Computed values

formula; symmetry; case; theory; remark; result; measured
Ge2V2Te5; P-3m1, trigonal; -; rev-vdW-DF2; doubtful; density of states N(E) averaged over approximately EF ± 0.2 eV 0.832 states/eV per atom; -
1T-CrSe2; -; -; optB88-vdW; -; "density of states N(E) averaged over approximately EF ± 0.2 eV 0.589 states/eV per atom; mean Fermi velocity ⟨vF⟩ 3.756 10⁵ m/s; near-EF spin polarization 63.34 %; maximum site-projected spin moment 2.576 μ_B"; -
NbMoN2; P-6m2, hexagonal; external pressure of 10 GPa; DFT (LDA); -; density of states N(E) averaged over approximately EF ± 0.2 eV 0.385 states/eV per atom; -
BAs; P63/mmc, hexagonal; -; WC; -; "density of states N(E) averaged over approximately EF ± 0.2 eV 0.314 states/eV per atom; mean Fermi velocity ⟨vF⟩ 11.26 10⁵ m/s; energy difference ΔE with respect to the zincblende phase 958.4 meV atom⁻¹"; -
PdFe2Co; P-6m2, hexagonal; -; revTPSS; -; "density of states N(E) averaged over approximately EF ± 0.2 eV 1.258 states/eV per atom; mean Fermi velocity ⟨vF⟩ 2.309 10⁵ m/s; near-EF spin polarization -75.53 %; maximum site-projected spin moment 2.788 μ_B"; -
Ti2MoPtSi4; Pm, monoclinic; -; DFT-PBEsol; -; density of states N(E) averaged over approximately EF ± 0.2 eV 0.694 states/eV per atom; -
WIrO4; Cmmm, orthorhombic; uniaxially strained by -2.4% along [010], zero transverse strain; PW91; -; "density of states N(E) averaged over approximately EF ± 0.2 eV 0.286 states/eV per atom; strain energy per atom 11.01 meV atom⁻¹; uniaxial stress (tension positive) -13.36 GPa"; -
Zr2TiC; P63/mmc; +1.6% biaxial strain in the (0001) plane, other dimensions held; DFT (LDA); -; density of states N(E) averaged over approximately EF ± 0.2 eV 0.661 states/eV per atom; -
Li2AsCl; P-6m2, hexagonal; external pressure of 8 GPa; DFT-PBEsol; -; density of states N(E) averaged over approximately EF ± 0.2 eV 0.118 states/eV per atom; -
Ti6GaBSb; P-6, hexagonal; -; DFT (LDA); -; density of states N(E) averaged over approximately EF ± 0.2 eV 0.695 states/eV per atom; -
Sr2HfRuO6; P4/mmm, tetragonal; biaxial ε∥ = -3%, (110) plane; DFT-PBE; -; "density of states N(E) averaged over approximately EF ± 0.2 eV 0.365 states/eV per atom; near-EF spin polarization -9.60 %; maximum site-projected spin moment 0.521 μ_B; ⟨σ∥⟩ (tension positive) -12.28 GPa"; -
ordered Ti0.5Zr0.5Ge; Cmmm, orthorhombic; external pressure of 5 GPa; SCAN; -; "density of states N(E) averaged over approximately EF ± 0.2 eV 0.421 states/eV per atom; mean Fermi velocity ⟨vF⟩ 3.854 10⁵ m/s"; -
Sr2RuSnO6; P4/mmm, tetragonal; -; AM05; -; "density of states N(E) averaged over approximately EF ± 0.2 eV 0.455 states/eV per atom; near-EF spin polarization -10.37 %; maximum site-projected spin moment 0.684 μ_B"; -
ordered Hf0.2Zr0.4Ti0.4N; R3m, rhombohedral; biaxial ε∥ = +0.8%, (0001) plane; DFT (r2SCAN); -; "density of states N(E) averaged over approximately EF ± 0.2 eV 0.357 states/eV per atom; strain energy per atom 2.160 meV atom⁻¹; ⟨σ∥⟩ (tension positive) 3.860 GPa"; -
ZrSe; Fm-3m, cubic; with the lattice vectors of TbSe; PBEsol+SOC; -; "density of states N(E) averaged over approximately EF ± 0.2 eV 1.012 states/eV per atom; mean Fermi velocity ⟨vF⟩ 5.582 10⁵ m/s"; -
TaWS4; -; nanosheet; DFT-PBEsol; -; density of states N(E) averaged over approximately EF ± 0.2 eV 0.413 states/eV per atom; -
CuPt-type GaSb0.5As0.5; -; -; DFT-PBE; doubtful; density of states N(E) averaged over approximately EF ± 0.2 eV 0.023 states/eV per atom; -
cubic TaC; -; -; DFT-PBE; -; "density of states N(E) averaged over approximately EF ± 0.2 eV 0.321 states/eV per atom; mean Fermi velocity ⟨vF⟩ 9.444 10⁵ m/s; shear modulus (VRH average) 218.5 GPa; E_Hill 535.7 GPa; elastic stiffness coefficient c11 727.5 GPa; elastic stiffness coefficient c12 125.3 GPa"; shear modulus 221 GPa, Young's modulus 487 GPa (nanoindentation), C11 550 GPa (B1, single crystal, neutron data), C12 150 GPa (B1, single crystal, neutron data)
TiW2; I4/mmm, tetragonal; -; DFT-PBEsol; -; "density of states N(E) averaged over approximately EF ± 0.2 eV 0.940 states/eV per atom; mean Fermi velocity ⟨vF⟩ 4.453 10⁵ m/s; direction-averaged Drude plasma frequency 6.410 eV; bare in-plane plasma frequency ωp,ab 7.128 eV; c-axis Drude plasma frequency 4.654 eV; ρ0λ averaged over transport directions 6.608 10⁻¹⁶ Ω m²"; -
TiNbC2; P4/mmm; -; WC; -; "density of states N(E) averaged over approximately EF ± 0.2 eV 0.317 states/eV per atom; mean Fermi velocity ⟨vF⟩ 6.272 10⁵ m/s"; -
cubic perovskite SrRuO3; -; external pressure of 2.5 GPa; DFT (r2SCAN); -; "density of states N(E) averaged over approximately EF ± 0.2 eV 0.234 states/eV per atom; near-EF spin polarization -64.69 %; maximum site-projected spin moment 1.448 μ_B"; SrRuO3 (perovskite, Pnma) at ambient pressure: ordered moment 1.4 μB (for Ru, neutron diffraction)
Au4PbSiP2Bi2; Amm2, orthorhombic; -; DFT-PBEsol; -; density of states N(E) averaged over approximately EF ± 0.2 eV 0.357 states/eV per atom; -
sederholmite (NiSe); -; external pressure of 3 GPa; PBE+SOC; -; "density of states N(E) averaged over approximately EF ± 0.2 eV 0.599 states/eV per atom; mean Fermi velocity ⟨vF⟩ 4.389 10⁵ m/s"; -
CoNiGe2; Pmn21, orthorhombic; biaxial ε∥ = +2%, (001) plane; DFT-PBE; -; "density of states N(E) averaged over approximately EF ± 0.2 eV 0.444 states/eV per atom; strain energy per atom 7.358 meV atom⁻¹; ⟨σ∥⟩ (tension positive) 4.299 GPa"; -
Pd2ZnBi; Fm-3m, cubic; with the lattice vectors of Pd2AgBi; DFT-PBEsol; -; "density of states N(E) averaged over approximately EF ± 0.2 eV 0.291 states/eV per atom; mean Fermi velocity ⟨vF⟩ 7.760 10⁵ m/s; shear modulus (VRH average) 5.33 GPa; E_Hill 15.73 GPa; elastic stiffness coefficient c11 124.9 GPa; elastic stiffness coefficient c12 102.5 GPa"; -
Li3Hg; Fm-3m, cubic; biaxial ε∥ = +0.8%, (110) plane; DFT-PBEsol; -; "density of states N(E) averaged over approximately EF ± 0.2 eV 0.415 states/eV per atom; mean Fermi velocity ⟨vF⟩ 7.952 10⁵ m/s; strain energy per atom 0.256 meV atom⁻¹; ⟨σ∥⟩ (tension positive) 0.385 GPa"; -
WC-type MoP; -; biaxial ε∥ = +2.4%, (0001) plane; DFT (r2SCAN); -; "density of states N(E) averaged over approximately EF ± 0.2 eV 0.424 states/eV per atom; mean Fermi velocity ⟨vF⟩ 5.833 10⁵ m/s"; -
ZrFe2C; Fm-3m, cubic; with the lattice vectors of TiFe2C; DFT-PBE; doubtful; density of states N(E) averaged over approximately EF ± 0.2 eV 0.071 states/eV per atom; -
TiWO5; Amm2; +6.75% shear strain between [100] and [010]; DFT-PBEsol; -; "density of states N(E) averaged over approximately EF ± 0.2 eV 0.089 states/eV per atom; strain energy per atom 11.94 meV atom⁻¹; shearing stress 4.376 GPa"; -
Mg2CoZnO4; P4mm, tetragonal; -; DFT-PBEsol; not the ground state; "density of states N(E) averaged over approximately EF ± 0.2 eV 0.510 states/eV per atom; near-EF spin polarization -87.43 %; maximum site-projected spin moment 2.502 μ_B"; -
HfTiN; Cmmm, orthorhombic; -; DFT-PBE; -; density of states N(E) averaged over approximately EF ± 0.2 eV 0.463 states/eV per atom; -
SrTaO3; Pm-3m, cubic; with the lattice vectors of BaTaO3; DFT-PBE; -; "density of states N(E) averaged over approximately EF ± 0.2 eV 0.253 states/eV per atom; shear modulus (VRH average) 72.35 GPa; E_Hill 187.1 GPa; elastic stiffness coefficient c11 306.2 GPa; elastic stiffness coefficient c12 72.39 GPa; elastic stiffness coefficient c44 51.94 GPa"; -